{"formula": "CoMo3", "sg": "Immm", "case": "+1% uniaxial strain along [001], other dimensions held", "xc": "SevenNet-l3i5 (machine-learned potential)", "remark": "without LO-TO splitting", "top zone-centre optical mode [cm⁻¹]": 216}
{"formula": "CdZn3Se3Te", "sg": "R3m", "xc": "r2SCAN", "remark": "without LO-TO splitting", "top zone-centre optical mode [cm⁻¹]": 234}
{"formula": "zinc silicate phase III", "case": "+3% shear strain between [001] and [010]", "xc": "rigid-ion Morse (force field)", "remark": "without LO-TO splitting", "top zone-centre optical mode [cm⁻¹]": 919}
{"formula": "Zn5S2Se2Te", "sg": "R3m", "case": "+3% biaxial strain in the (10-10) plane, other dimensions held", "xc": "r2SCAN", "remark": "without LO-TO splitting", "top zone-centre optical mode [cm⁻¹]": 305}
{"formula": "tantalum diselenide (TaSe2)", "sg": "R-3m", "case": "+1% biaxial strain in the (0001) plane", "xc": "HSE06+D3(BJ)", "remark": "without LO-TO splitting", "top zone-centre optical mode [cm⁻¹]": 284}
{"formula": "Na2CuPS4", "sg": "I-4", "xc": "PBEsol", "remark": "without LO-TO splitting", "top zone-centre optical mode [cm⁻¹]": 508}
{"formula": "zinc selenide (ZnSe)", "sg": "R3m", "xc": "HSE06", "remark": "without LO-TO splitting", "top zone-centre optical mode [cm⁻¹]": 236, "experimental value": "ZnSe (zinc blende, F-43m): highest zone-centre phonon = 205 cm⁻¹ (powder, 300 K, Raman scattering)"}
{"formula": "MgRuO4", "sg": "Pnc2", "case": "+1.6% biaxial strain in the (001) plane, other dimensions held", "xc": "r2SCAN", "remark": "without LO-TO splitting", "top zone-centre optical mode [cm⁻¹]": 700}
{"formula": "CrSnO2", "sg": "P6_3/mmc", "xc": "r2SCAN", "remark": "without LO-TO splitting", "top zone-centre optical mode [cm⁻¹]": 588}
{"formula": "Mg3ZnSTe3", "sg": "R3m", "case": "on the lattice of Cd3ZnSTe3", "xc": "PBEsol", "remark": "without LO-TO splitting", "top zone-centre optical mode [cm⁻¹]": 342}
{"formula": "Cs2CaCd2Se4", "sg": "C2/m", "xc": "r2SCAN+D3(BJ)-ATM", "remark": "without LO-TO splitting", "top zone-centre optical mode [cm⁻¹]": 218}
{"formula": "NbGa", "sg": "Cmcm", "case": "-1.5% biaxial strain in the (010) plane, other dimensions held", "xc": "PBEsol", "remark": "without LO-TO splitting", "top zone-centre optical mode [cm⁻¹]": 322}
{"formula": "PbHg3TeSe3", "sg": "Cm", "case": "on the lattice of CdHg3TeSe3", "xc": "PET-OMat-S (machine-learned potential)", "remark": "without LO-TO splitting", "top zone-centre optical mode [cm⁻¹]": 173}
{"formula": "ZnHg3Te4", "sg": "P-43m", "xc": "PBEsol", "remark": "without LO-TO splitting", "top zone-centre optical mode [cm⁻¹]": 165}
{"formula": "BN", "sg": "F-43m", "case": "+3% shear strain between [110] and [001]", "xc": "PBEsol", "remark": "without LO-TO splitting", "top zone-centre optical mode [cm⁻¹]": 1087, "experimental value": "unstrained BN (zinc blende (cubic), F-43m): highest zone-centre phonon = 1056 cm⁻¹ (Raman scattering)"}
{"formula": "RbCsZn2As2", "sg": "P-3m1", "xc": "PBEsol", "remark": "without LO-TO splitting", "top zone-centre optical mode [cm⁻¹]": 234}